{"compound": "ordered NiGe0.5Si0.5", "space_group": "Pmn21, No. 31", "method": "PBEsol", "volume [Å³ per atom]": 12.5}
{"compound": "AlGaInScN4", "space_group": "Pm, No. 6", "method": "PBE", "cell length a [Å]": 5.301, "lattice parameter b [Å]": 3.344, "c [Å]": 5.910, "density [g/cc]": 4.954, "average distance from each atom to its closest neighbor [Å]": 1.976}
{"compound": "lithium barium tantalum oxide Li2BaTa2O7", "space_group": "I4/mmm, No. 139", "system": "+1.5% uniaxial strain parallel to [110]", "method": "r2SCAN", "volume [Å³ per atom]": 12.1}
{"compound": "SnHg2SeTe2", "space_group": "P-3m1", "method": "LDA", "enthalpy of formation [eV atom⁻¹]": -0.18}
{"compound": "hafnium zirconium carbide Hf6ZrC7", "space_group": "R-3m, No. 166", "method": "PW91", "calculated bandgap energy [eV]": 0.00}
{"compound": "barium chromium antimonide BaCrSb2", "space_group": "I4/mmm, No. 139", "system": "pressurized to 1.5 GPa", "method": "PBEsol", "average DOS within approximately ±0.2 eV of the Fermi level [states/eV per atom]": 0.719, "maximum local spin moment [μB]": 3.023}
{"compound": "HfSSe", "space_group": "P3m1", "system": "P3m1 order with 50% unlike pairs", "method": "PBE+D3(BJ)", "calculated bandgap energy [eV]": 0.55}
{"compound": "W2CO", "space_group": "Cc, No. 9", "method": "r2SCAN", "volume [Å³ per atom]": 10.6}
{"compound": "ordered In0.6Ga0.4As", "space_group": "R3m, No. 160", "system": "+0.8% (11-20) biaxial strain", "method": "PET-OMat-S (machine-learned potential)", "ΔE vs. the undeformed cell [meV/atom]": 1.133, "mean in-plane stress σ_∥ (positive = tensile) [GPa]": 0.829}
{"compound": "wurtzite InN", "space_group": "P63mc", "system": "+2% biaxial strain in the (0001) plane", "method": "PBE", "volume [Å³ per atom]": 16.4, "lab value": "unstrained InN (P63mc): volume = 15.39 Å³/atom (diffraction)"}
{"compound": "TeMoO6", "space_group": "P4/mmm, No. 123", "system": "pressurized to 2.5 GPa", "method": "TPSS", "average DOS within approximately ±0.2 eV of the Fermi level [states/eV per atom]": 0.058}
{"compound": "tungsten vanadium oxide WVO4", "space_group": "P21/c, No. 14", "system": "spin-polarized, FM", "method": "r2SCAN", "average DOS within approximately ±0.4 eV of the Fermi level [states/eV per atom]": 0.317, "degree of spin polarisation around E_F [%]": 54.75, "maximum local spin moment [μB]": 2.015}
{"compound": "Zn2Cd2S3Se", "space_group": "P3m1, No. 156", "method": "PBEsol", "bulk modulus B_0 [GPa]": 64}
{"compound": "barium iron hafnium oxide BaFe2HfO6", "space_group": "R3, No. 146", "method": "r2SCAN", "calculated direct band gap [eV]": 1.726}
{"compound": "spinel nickel germanate", "system": "-0.75% (001) biaxial strain", "method": "mBJ", "net spin moment [μB/atom]": 0.57}
{"compound": "maricite sodium manganese phosphate", "space_group": "Pnma, No. 62", "system": "-1.5% (100) biaxial strain", "method": "PBEsol", "remark": "not the ground state", "net spin moment [μB/atom]": 0.71}
{"compound": "ZrSi2N4", "space_group": "Pm", "system": "-1.2% uniaxial strain along [010]", "method": "PBE", "calculated direct band gap [eV]": 2.160}
{"compound": "Si2GeN4", "space_group": "P21/m, No. 11", "system": "+2% uniaxial strain parallel to [100]", "method": "PBEsol", "calculated direct band gap [eV]": 3.871}
{"compound": "RuCoNiSi6", "space_group": "I4mm", "method": "SevenNet-0 (machine-learned potential)", "bulk modulus B_0 [GPa]": 155}
{"compound": "Mn-Ga compound Mn3Ga", "space_group": "Pm, No. 6", "method": "SevenNet-l3i5 (machine-learned potential)", "remark": "doubtful", "volume [Å³ per atom]": 12.0}
{"compound": "calcium disilicide", "space_group": "P4132, No. 213", "method": "PET-OMAD-S (machine-learned potential)", "G_H [GPa]": 13.41, "Hill-averaged Young's modulus [GPa]": 37.63, "c11 [GPa]": 71.82, "c12 [GPa]": 61.18, "c44 [GPa]": 24.43, "ν_VRH": 0.403}
{"compound": "Co-Cu compound CoCu3", "space_group": "Cmme, No. 67", "method": "PBE", "remark": "doubtful: it includes the strain energy of another functional's geometry", "enthalpy of formation [eV atom⁻¹]": 0.10}
{"compound": "La-Rh-Ga compound LaRh3Ga2", "space_group": "P6/mmm, No. 191", "system": "-2% (0001) biaxial strain", "method": "PBEsol", "volume [Å³ per atom]": 16.7}
{"compound": "ordered Cd0.5Zn0.5S", "space_group": "R3m, No. 160", "system": "-0.8% uniaxial strain parallel to [0001]", "method": "r2SCAN", "electron effective mass m* [m₀]": 0.17}